Calculated properties

Compound	Symmetry	Case	Theory	Remark	Result	lab value
In4C2Sn	R3m	-	rev-vdW-DF2	-	mass per unit volume 6.640 g cm⁻³; ⟨d_NN⟩ 2.496 Å; lattice parameter along the a axis 3.576 Å; lattice parameter c 40.79 Å; first-shell ⟨d⟩ at the In site 2.390 Å	-
InGa2PSb2	P3m1	-	PBEsol	-	mass per unit volume 5.301 g cm⁻³; ⟨d_NN⟩ 2.579 Å; lattice parameter along the a axis 4.259 Å; lattice parameter c 10.54 Å; mean P-site bond distance (CN = 4) 2.535 Å	-
pyrite-type RuS2	-	-	PBE	-	mass per unit volume 6.087 g cm⁻³; ⟨d_NN⟩ 2.267 Å; lattice parameter along the a axis 5.649 Å; mean Ru-site bond distance (CN = 6) 2.364 Å	density 6.248 g/cm³ (laurite, X-ray density), a = 5.6 Å (pyrite, 298 K, X-ray diffraction)
defect chalcopyrite CdGa2Se4	I-4	-	PBEsol	-	mass per unit volume 5.330 g cm⁻³; ⟨d_NN⟩ 2.453 Å; lattice parameter along the a axis 5.728 Å; lattice parameter c 10.78 Å; mean Cd-site bond distance (CN = 4) 2.637 Å	density 5.32 g/cm³ (defect chalcopyrite), a = 5.743, c = 10.756 Å (structure refinement)
MoTeO4	Cmmm	-	PBEsol	-	mass per unit volume 6.274 g cm⁻³; ⟨d_NN⟩ 2.041 Å; lattice parameter along the a axis 6.798 Å; cell parameter along the b axis 6.801 Å; lattice parameter c 3.292 Å; mean Mo-site bond distance (CN = 6) 2.033 Å	-
rock-salt AlAs	Fm-3m	biaxial ε_∥ = +1.5%, (001) plane	PBEsol	-	mass per unit volume 4.565 g cm⁻³; ⟨d_NN⟩ 2.609 Å; shortest As–neighbor distance in the first coordination shell 2.609 Å; largest As–ligand distance in the first coordination shell 2.665 Å; lattice strain Δd/d_0 of the (001) planes -0.613 %	unstrained AlAs (zincblende, F-43m): density 3.7 g/cm³ (298 K)
ZnGa2SiO6	P4/mmm	-	PBEsol	-	mass per unit volume 5.543 g cm⁻³; ⟨d_NN⟩ 1.917 Å; lattice parameter along the a axis 3.586 Å; lattice parameter c 7.664 Å; mean Ga-site bond distance (CN = 12) 2.606 Å	-
Pt2FeMn	Pmmm	-	PBE	not the ground state	mass per unit volume 14.37 g cm⁻³; ⟨d_NN⟩ 2.701 Å; lattice parameter along the a axis 2.798 Å; cell parameter along the b axis 3.683 Å; lattice parameter c 5.617 Å; mean Pt-site bond distance (CN = 14) 2.873 Å	-
B2 TiRu	-	-	r²SCAN	-	mass per unit volume 8.549 g cm⁻³; ⟨d_NN⟩ 2.659 Å; lattice parameter along the a axis 3.070 Å; mean Ti-site bond distance (CN = 8) 2.659 Å	a = 3.06 Å (CsCl type)
Rh3W	P63/mmc	-	PBEsol	-	mass per unit volume 14.75 g cm⁻³; ⟨d_NN⟩ 2.674 Å; lattice parameter along the a axis 5.440 Å; lattice parameter c 4.329 Å; mean Rh-site bond distance (CN = 12) 2.697 Å	a = 5.453, c = 4.35 Å (ε', D019 Ni3Sn-type)
In	R-3m	-	PBE	-	mass per unit volume 6.924 g cm⁻³; ⟨d_NN⟩ 3.219 Å; lattice parameter along the a axis 3.595 Å; lattice parameter c 7.381 Å; minimum distance from In to any other atom 3.219 Å	In (face-centred tetragonal, I4/mmm): density 7.3 g/cm³ (293 K)
TaAlBiKO6	P4mm	-	PBE	-	mass per unit volume 7.460 g cm⁻³; ⟨d_NN⟩ 2.082 Å; lattice parameter along the a axis 3.962 Å; lattice parameter c 7.828 Å; mean Bi-site bond distance (CN = 4) 2.414 Å	-
Sr3TiRuO7	I4mm	-	PBE	-	mass per unit volume 5.469 g cm⁻³; ⟨d_NN⟩ 2.126 Å; lattice parameter along the a axis 3.919 Å; lattice parameter c 20.71 Å; mean Ti-site bond distance (CN = 6) 1.967 Å	-
wurtzite MgS	P63mc	-	PBE	-	mass per unit volume 2.031 g cm⁻³; ⟨d_NN⟩ 2.463 Å; lattice parameter along the a axis 4.050 Å; lattice parameter c 6.486 Å; mean Mg-site bond distance (CN = 4) 2.465 Å	MgS (cubic, Fm-3m): density 2.68 g/cm³ (298 K)
Co6Ir	P-3m1	-	PBEsol	-	mass per unit volume 11.63 g cm⁻³; ⟨d_NN⟩ 2.440 Å; lattice parameter along the a axis 2.539 Å; lattice parameter c 27.90 Å; mean Ir-site bond distance (CN = 12) 2.564 Å	-
Ga2GeSiO7	Cm	-	PBEsol	-	mass per unit volume 4.902 g cm⁻³; ⟨d_NN⟩ 1.732 Å; lattice parameter along the a axis 6.161 Å; cell parameter along the b axis 8.238 Å; lattice parameter c 4.842 Å; lattice angle β of the conventional cell 103.9 deg	-
AgCoErB2	I-4m2	-	PBEsol	-	mass per unit volume 9.736 g cm⁻³; ⟨d_NN⟩ 2.169 Å; lattice parameter along the a axis 3.656 Å; lattice parameter c 9.076 Å; mean Ag-site bond distance (CN = 4) 2.295 Å	-
4H-Ag	P63/mmc	started as P63/mmc	PBEsol	-	mass per unit volume 10.75 g cm⁻³; ⟨d_NN⟩ 2.863 Å; lattice parameter along the a axis 2.872 Å; lattice parameter c 9.335 Å; minimum distance from Ag to any other atom 2.863 Å	a = 2.886, c = 10 Å (diffraction); Ag (Fm-3m): density 10.53 g/cm³ (polycrystal, rod)
HgSnSTe	R3m	-	PBE	-	mass per unit volume 7.431 g cm⁻³; ⟨d_NN⟩ 2.934 Å; lattice parameter along the a axis 4.255 Å; lattice parameter c 20.48 Å; mean Hg-site bond distance (CN = 6) 2.999 Å	-
HfC	P63mc	-	PBEsol	-	mass per unit volume 11.12 g cm⁻³; ⟨d_NN⟩ 2.177 Å; lattice parameter along the a axis 3.772 Å; lattice parameter c 9.233 Å; mean Hf-site bond distance (CN = 4) 2.199 Å	HfC (rock salt, Fm-3m): density 12.67 g/cm³ (theoretical density)
BiSe	P21/c	-	PBE+D3(BJ)	-	mass per unit volume 8.077 g cm⁻³; ⟨d_NN⟩ 2.762 Å; lattice parameter along the a axis 5.856 Å; cell parameter along the b axis 6.866 Å; lattice parameter c 8.296 Å; lattice angle β of the conventional cell 134.8 deg	BiSe (hexagonal, P-3m1): density 8.4 g/cm³
NiCdZn2O4	Amm2	-	PBE	-	mass per unit volume 5.477 g cm⁻³; ⟨d_NN⟩ 1.997 Å; lattice parameter along the a axis 3.361 Å; cell parameter along the b axis 7.946 Å; lattice parameter c 8.307 Å; mean Ni-site bond distance (CN = 4) 1.994 Å	-
SnTiPbSrSe6	F-43m	-	PBE	-	mass per unit volume 5.580 g cm⁻³; ⟨d_NN⟩ 2.760 Å; lattice parameter along the a axis 10.36 Å; mean Se-site bond distance (CN = 2) 2.591 Å	-
InTe	Pm-3m	-	PBE	-	mass per unit volume 6.963 g cm⁻³; ⟨d_NN⟩ 3.349 Å; lattice parameter along the a axis 3.867 Å; minimum distance from In to any other atom 3.349 Å	InTe (tetragonal, I4/mcm): density 6.29 g/cm³